Simulation summary

[r²SCAN] Bi₈Cu₃La₄ (P-4m2), neutral vacant copper site (Va_Cu) (site 1 of 3), 30-atom cell, μi = μi(pure element): formation energy = -0.2 eV
[r²SCAN] Sc₆Te₂Se (C2/m), (010) surface, 3.8 Å thick: N(E) within ~0.2 eV of EF = 1.240 states/eV per atom
[GGA-PBEsol] Ga4N3P (R3m), (11-20) surface, 8.3 Å film: electron affinity = 4.4 eV
[LAK] Sr2SnP2 (Cmc21) (remark: doubtful): electron effective mass m* = 2.35 m_e
[SevenNet-l3i5 (machine-learned potential)] VHf₂N₃ (P-3m1), (10-10) surface, 8.1 Å thick: γ_surf = 2.0 J/m2
[MEAM (force field)] Fe3Co3Ni (R3m): single-crystal elastic constant C44 = 57.50 GPa, ν_VRH = 0.339, polycrystalline longitudinal sound velocity = 5.797 km/s, transverse elastic wave velocity in the polycrystal = 2.864 km/s, Debye temperature from elastic constants = 425.6 K
[SOGGA] MgCd4S3Se2 (P1), neutral Se-on-S antisite (next to 1 Cd and 3 Mg), 30-atom cell, from the pure elements (remark: doubtful: it includes the strain energy of another functional's geometry): formation energy = 0.3 eV
[GGA-PBEsol] MnLiSb (P4/nmm), neutral interstitial hydrogen atom (Hᵢ), 24-atom cell, μi = μi(pure element) (remark: doubtful: this method may have relaxed the cell to another structure than the given one): formation energy = 0.5 eV
[r²SCAN] Ga₂Ni₅Pt (I4/mmm), neutral vacant nickel site (Va_Ni) (next to 4 Ga, 6 Ni and 2 Pt), 32-atom simulation cell: average nearest-neighbor outward relaxation at the defect site = -0.017 angstrom, maximum host-atom displacement = 0.058 angstrom
[HISS] TiAg₂MgSe₄ (I-4), (100) surface, 14.8 Å thick: theoretical min. direct gap = 1.967 eV
[HSE] Ir₂Fe₂₅ (Immm), near pair (remark: doubtful: it includes the strain energy of another functional's geometry): pair interaction energy (negative = attractive) = 0.215 eV
[r²SCAN] ZnS (P3m1), sodium at the zinc position (Na_Zn) (site 2 of 8), 1/24 substitution: substitution energy E_sub = 1.4 eV
[EAM (force field)] Co4Ni (Immm), (010) surface, 3.5 Å film: γ_surf = 3.5 J/m2
[r²SCAN] FeSb₂F₈ (C2/m): V/N = 15 Å³ per atom
[HSE06+D3(BJ)] Mo₂WS₃Te₃ (Cm), freestanding sheet, layer count 1 (remark: doubtful): ionization energy = 6.3 eV
[r2SCAN+rVV10] Ni₄Pt₂FeMn (Pmm2), neutral vacant manganese site (Va_Mn), 32-atom cell, μi = μi(pure element) (remark: doubtful: it includes the strain energy of another functional's geometry): formation energy = 2.7 eV
[HSE] Ga2Al3PAs4 (Imm2), neutral Al-on-Ga antisite (next to 4 As), 30-atom cell, from the pure elements (remark: doubtful: it includes the strain energy of another functional's geometry): formation energy = -0.3 eV
[MS-B86bl] SnAuMg₂ (P4/mmm), (110) surface, 9.2 Å thick (remark: doubtful: it includes the strain energy of another functional's geometry): γ_surf = 0.7 J/m2
[r²SCAN] AlAgSe₂ (P-4m2): V/N = 25 Å³ per atom; vs expt.: AlAgSe2 (I-42d): volume = 23.83 Å³/atom (diffraction)
[r²SCAN] GeSiC (P1), neutral H interstitial, 48-atom cell: N(E) within ~0.4 eV of EF = 0.084 states/eV per atom
[LDA] AgMgCl₃ (P2₁/m), (110) surface, 13.1 Å thick: electron affinity = 4.4 eV
[PET-MAD-S 1.6 (machine-learned potential)] CuAuSr₂ (P2₁/m): lowest ω_opt(Γ) (< 0 if imaginary) = 49.55 cm-1
[MACE-MPA-0 (machine-learned potential)] SnAu₂Ba (P6₃/mmc), germanium at the tin position (Ge_Sn), 1/8 substitution: substitution energy E_sub = 0.5 eV
[GGA-PBEsol] Sn₂RhIrMg₄ (P-6m2), neutral rhodium on the iridium site (Rh_Ir), 32-atom cell, μi = μi(pure element): formation energy = -0.2 eV